{"compound": "Sr2Ag2PAs", "space_group": "#187", "method": "PET-MAD-S 1.6+D3(BJ) (machine-learned potential)", "cell volume per atom [Å^3/atom]": 23.5}
{"compound": "WMo3S6Te2", "space_group": "#156", "system": "+2.4% (0001) biaxial strain, out-of-plane dimension fixed", "method": "r²SCAN+rVV10", "mean distance to the closest neighbouring atom [Å]": 2.484, "shortest S–neighbor distance in the first coordination shell [Å]": 2.426, "maximum distance from S to its first-shell neighbors [Å]": 2.447}
{"compound": "RbNaS", "space_group": "P4/nmm", "system": "+1% uniaxial strain along [001]", "measured": "unstrained RbNaS (P4/nmm): volume = 27.78 Å³/atom (diffraction)", "method": "PBEsol+D3(BJ)", "cell volume per atom [Å^3/atom]": 25.6}
{"compound": "NiCoS2", "space_group": "P-4m2", "method": "r²SCAN+rVV10", "near-Fermi-level density of states (DOS, window half-width ≈ 0.4 eV) [states/eV per atom]": 0.669, "highest spin magnetic moment among all atomic sites [Bohr magnetons]": 1.860}